Calculated properties

Q: What does r2SCAN give for BiMg2O2(AsO4) (Cmcm, #63)?
A: The mass density is 5.44 g/cm3, the energy relative to competing phases is 12 meV/atom and the crystal binding energy relative to isolated atoms is 4.64 eV/atom.

Task: estimate the r2SCAN result for Hf4ZnN2 (P63/mmc, #194) (remark: with most of the surface rearranged).
Answer: surface energy weighted by Wulff facet area fractions 1.94 J/m², area fraction of the dominant facet family in the Wulff shape 28 %, particle flatness (Wulff model) 1, particle elongation (Gibbs–Wulff construction) 1.08, sphericity (Wulff construction) 0.94 and formation energy of a 5 nm nanoparticle -0.939 eV/atom

Q: What does the RPA on formation and cohesion (on r2SCAN's orbitals) give for Zr8N7 (C2/m, #12) (remark: from hcp Zr)?
A: The random-phase-approximation (RPA) formation energy is -1.75 eV/atom.

Q: What does RPBE give for the (121) surface of Ba3In4Bi4 (Immm, #71) (remark: relaxed again to a volume 10% larger than its try's)?
A: The adsorption energy of atomic hydrogen at the GGA-RPBE level is 0.41 eV, the RPBE adsorption energy of OH is -0.85 eV and the ΔE(*H) − ΔE(*OH) (GGA-RPBE) is 1.26 eV.

Q: What does r2SCAN give for U2RhGa3 (P63/mmc)?
A: The average volume per atom is 18 Å^3/atom.

Q: What does r2SCAN give for Cd3BeTe4 (P-43m, #215)?
A: The mass density is 5.61 g/cm3, the energy relative to competing phases is 32 meV/atom and the crystal binding energy relative to isolated atoms is 2.52 eV/atom.

Q: What does r2SCAN+rVV10 give for Tl2Zr3Te6 (C2/m, #12)?
A: The mass density is 6.78 g/cm3, the energy relative to competing phases is 20 meV/atom, the crystal binding energy relative to isolated atoms is 4.26 eV/atom and the total DOS at the Fermi energy is 0.45 per eV per atom.

Q: What does r2SCAN give for Ca7AgPt24O48 (Cmmm, #65)?
A: The bulk modulus is 209 GPa.

Task: estimate the r2SCAN+rVV10 result for the (223) surface of Ti4GeSi7 (P-1, #2).
Answer: E_vac − EF 4.5 eV

Q: What does r2SCAN give for KOsO4 (I41/a, #88)?
A: The mass density is 4.78 g/cm3, the energy relative to competing phases is -32 meV/atom and the crystal binding energy relative to isolated atoms is 4.76 eV/atom.

Q: What does r2SCAN give for Ba2SnS4 (P21/c, #14)?
A: The mass density is 4.21 g/cm3, the energy relative to competing phases is -7 meV/atom and the crystal binding energy relative to isolated atoms is 4.42 eV/atom.
When it is measured, the density is 4.24 g/cm³ (α, monoclinic, calculated from lattice parameters, X-ray).

Q: What does r2SCAN+rVV10 give for Mg2Al2S5 (P-3m1, #164)?
A: The average volume per atom is 20 Å^3/atom.

Task: estimate the r2SCAN result for CaU2O6 (P-3m1, #164).
Answer: formation energy -3.6 eV/atom

Task: estimate the r2SCAN result for the (321) surface of Rh3Sn7 (Im-3m, #229).
Answer: E_vac − EF 4.5 eV

Task: estimate the PBEsol result for Sc2CBi (P63/mmc, #194).
Answer: net spin moment 0.0 μB per atom

Task: estimate the r2SCAN result for Y3Fe2Ga3O12 (Ia-3d, #230).
Answer: mass density 5.52 g/cm3, energy relative to competing phases 10 meV/atom and crystal binding energy relative to isolated atoms 5.92 eV/atom

Task: estimate the an estimate of Ce³⁺'s light (PBEsol ΔSCF and a learned potential's force constants, scaled to measurement) result for KGdS2 (R-3m, #166).
Answer: estimated photon energy of 5d → 4f emission from trivalent cerium 2.45 eV

Q: What does r2SCAN+U give for a neutral vacant oxygen site in LaFe(BO3)2 (R-3, #148) (O-rich)?
A: The ΔEf is 4.1 eV.

Task: estimate the DD-r2SCANH with spin-orbit coupling result for BaPb3O4 (P-3m1).
Answer: calculated band gap 3.1 eV

Task: estimate the r2SCAN result for the (10-14) surface of HfTiC2 (R-3m, #166) (remark: on (10−14), O next to Hf, H to C and Hf).
Answer: r2SCAN H2O* dissociation barrier 0.30 eV and transition-state (TS) energy for H2O splitting at the r2SCAN level -0.461 eV

Task: estimate the r2SCAN result for Tb5Ni2Bi (I4/mcm, #140).
Answer: mass density 9.34 g/cm3, energy relative to competing phases 21 meV/atom and total DOS at the Fermi energy 0.78 per eV per atom

Q: What does G₀W₀@r2SCAN give for Rb2HfSi3O9 (P63/m)?
A: The calculated QP gap at the G0W0 level is 8.09 eV.

Task: estimate the GW (G₀W₀@r2SCAN) result for GaSiTe (R-3m) (start: r²SCAN).
Answer: calculated band gap 1.5 eV

Q: What does r2SCAN give for LaMn2P2 (I4/mmm)?
A: The average volume per atom is 19 Å^3/atom.